Computed values

Q: What does DFT (PBEsol) give for YLiGe (P6_3mc)?
A: The frequency of the lowest Γ-point optical mode (negative values denote imaginary frequencies) is 33.84 1/cm.

Measurements on ZnO (P63mc) find a highest zone-centre phonon of 552 cm⁻¹ (the silent B1 mode, at 10 K, by inelastic neutron scattering, on a single crystal).
Q: What does DFT (PBEsol) give for ZnO (F-43m) (+4.5% biaxial strain in the (111) plane) (remark: without LO-TO splitting)?
A: The highest phonon wavenumber at q = 0 (without LO–TO splitting) is 360 1/cm.

Experimentally, ZnS (cubic, F-43m) at ambient pressure has a hole mobility of 0.001 m²/(V s), or 10 cm²/(V s) (298 K). Experimentally, ZnS (phase not stated) at ambient pressure has an electron mobility of 140 cm²/(V s) (300 K, highest observed) and a hole mobility of 10 cm²/(V s) (300 K, high purity). Experimentally, ZnS (wurtzite, P63mc) at ambient pressure has an electron mobility of 165 cm²/(V s) (along c, drift mobility). Experimentally, ZnS (α, wurtzite, P63mc) at ambient pressure has an electron mobility of 165 cm²/(V s) (in the basal plane).
Task: estimate the PBEsol on HSE06 bands with spin–orbit coupling result for wurtzite ZnS (P6_3mc) (at 8 gigapascals).
Answer: isotropic average of the electron mobility at T = 300 K 532.6 cm²/Vs, basal-plane component of the electron mobility tensor at 300 K 531.8 cm²/Vs, c-axis electron mobility at 300 K 534.2 cm²/Vs, isotropically averaged hole mobility (T = 300 K) 58.85 cm²/Vs, basal-plane hole mobility at 300 K 67.57 cm²/Vs and c-axis hole mobility at 300 K 41.41 cm²/Vs

Task: estimate the r2SCAN meta-GGA result for Ta2VN3 (P-6m2).
Answer: E_f -1.29 eV/atom

Measurements on CaSi (Cmcm) find a highest zone-centre phonon of 355.9 cm⁻¹ (film, micro-Raman at room temperature).
Task: estimate the PET-OMAD-S (machine-learned potential) result for CrB-type CaSi (Cmcm) (remark: without LO-TO splitting).
Answer: highest phonon wavenumber at q = 0 (without LO–TO splitting) 381 1/cm

Q: What does r2SCAN meta-GGA give for hexagonal ReB2 (+0.5% [0001] uniaxial strain)?
A: The calculated VBM–CBM gap is 0.00 eV.

Q: What does PBEsol+SOC give for hcp La (P63/mmc)?
A: The average DOS within approximately ±0.2 eV of the Fermi level is 1.910 states/eV per atom.

Task: estimate the r2SCAN meta-GGA result for TiMoC (R3m).
Answer: calculated VBM–CBM gap 0.00 eV

Task: estimate the PET-OMAD-S (machine-learned potential) result for YScInN3 (P3m1).
Answer: incompressibility 177 GPa

Task: estimate the DFT (PBEsol) result for hexagonal WC (P-6m2) (at 2.5 GPa) (remark: without LO-TO splitting).
Answer: highest phonon wavenumber at q = 0 (without LO–TO splitting) 627 1/cm

Task: estimate the PET-OMat-S (machine-learned potential) result for dolomite CaMgC2O6 (under biaxial strain of -3% in the (0001) plane, other dimensions fixed).
Answer: strain energy 16.98 meV atom⁻¹ and half-trace of the in-plane stress tensor (compression negative) -8.743 GPa

In the lab, Na3Sb (P63/mmc) shows a band gap of 1.1 eV (hexagonal, n-type photocathode).
Task: estimate the rSCAN result for hexagonal Na3Sb (P63/mmc).
Answer: calculated VBM–CBM gap 0.84 eV

Task: estimate the DFT (PBEsol) result for Sc2AlN3 (I4/mmm).
Answer: incompressibility 218 GPa

Task: estimate the PBE+SOC result for beta′-AuZn.
Answer: average DOS within approximately ±0.2 eV of the Fermi level 0.228 states/eV per atom and average v_F 14.59 10⁵ m/s

Task: estimate the DFT (PBEsol) result for CaC2-type BaO2 ([110]–[001] shear strain: +4.5%).
Answer: strain energy 2.982 meV atom⁻¹ and τ_shear 1.300 GPa

Task: estimate the DFT (PBE) result for ScSe (Fm-3m) (same cell size and shape as LaSe) (remark: without LO-TO splitting).
Answer: highest phonon wavenumber at q = 0 (without LO–TO splitting) 52 1/cm